Calculated properties

* Heusler TiNi2Ga, with the lattice vectors of TiNi2Al: vdW-DF-C09 density of states within about 0.2 eV of the Fermi energy 0.836 states/eV per atom, mean Fermi speed 2.886 10⁵ m/s, largest on-site spin moment 0.000 μB
* Ag1 La1 O2 in I4_1/amd: SevenNet-0 (machine-learned potential) enthalpy of formation -2.13 eV per atom
* Bi2 O6 Pb1 Ti1 in R3: MACE-MPA-0+D3(BJ) (machine-learned potential) volume per atom 15.1 A^3/atom
* Cu1 Fe1 O12 V4 in P-1: CHGNet 0.3.0 (machine-learned potential) bulk modulus B_0 30 GPa
* Li1 Mn4 Ni3 O12 in R-3: PBE+U net magnetization 0.85 μ_B/atom
* C1 Ge3 in P3m1: PBEsol density of states within about 0.2 eV of the Fermi energy 0.221 states/eV per atom, mean Fermi speed 4.611 10⁵ m/s, G_Hill 48.46 GPa, E_Hill 124.2 GPa, single-crystal elastic constant C11 142.1 GPa, single-crystal elastic constant C12 65.89 GPa
* ordered GaTe0.5Se0.5 in R3m, (0001) plane strained biaxially by -2.4%: LDA calculated smallest direct gap 0.729 eV; vs experiment: GaTe0.5Se0.5 (alloy, monoclinic, C2/m): band gap 1.8 eV (nanostructure, photoluminescence)
* In1 P1, (001) plane strained biaxially by -3%: CHGNet 0.3.0 (machine-learned potential) volume per atom 26.0 A^3/atom; vs experiment: unstrained In1 P1 (F-43m): volume 25.03 Å³/atom (diffraction)